First-principles data

Task: estimate the DFT (PBEsol) result for RhCo in P-6m2 (-2.4% biaxial strain in the (10-10) plane).
Answer: V/N 11.9 Å^3/atom

As measured, unstrained Li2Si2O5 (Ccc2) has a volume of 11.23 Å³/atom (293 K, diffraction).
Task: estimate the DFT (PBEsol) result for Li2Si2O5 in Ccc2 (+2% biaxial strain in the (001) plane).
Answer: V/N 11.7 Å^3/atom

Task: estimate the PET-MAD-S 1.6 (machine-learned potential) result for BaSrTi2O6 in Amm2.
Answer: V/N 12.4 Å^3/atom

Experimentally, ZrO2 (Pca21) has a volume of 11.28 Å³/atom (diffraction).
Task: estimate the DFT (PBE) result for polar orthorhombic ZrO2.
Answer: V/N 11.6 Å^3/atom

Task: estimate the DFT (PBE) result for Cu3BiP2Cl2 in Fmm2.
Answer: V/N 20.9 Å^3/atom

Task: estimate the DFT (PBE) result for PbGe3Si2N8 in Pm (-3.6% uniaxial strain along [010]).
Answer: V/N 12.5 Å^3/atom

Task: estimate the MACE-MPA-0 (machine-learned potential) result for TaNbMo2P4 in Amm2 (+3% biaxial strain in the (001) plane).
Answer: V/N 15.4 Å^3/atom

In experiments on unstrained Rb3TiF7 (P4/mbm), the volume is 18.28 Å³/atom (diffraction).
Q: What does PET-OMAD-S (machine-learned potential) give for Rb3TiF7 in P4/mbm (-1% uniaxial strain along [100])?
A: The V/N is 17.6 Å^3/atom.

Experiment gives unstrained TiO2 (I41/amd) a volume of 11.37 Å³/atom (298 K, diffraction).
Task: estimate the Buckingham (force field) result for anatase TiO2 in I41/amd (+2% biaxial strain in the (001) plane).
Answer: V/N 11.6 Å^3/atom

Task: estimate the DFT (LDA) result for AsTe in Fm-3m.
Answer: V/N 24.8 Å^3/atom

Task: estimate the DFT (r2SCAN) result for WSiC2 in Pm (+1% uniaxial strain along [010]).
Answer: V/N 11.7 Å^3/atom

Task: estimate the DFT (PBEsol) result for WMo in Pmmm.
Answer: V/N 15.5 Å^3/atom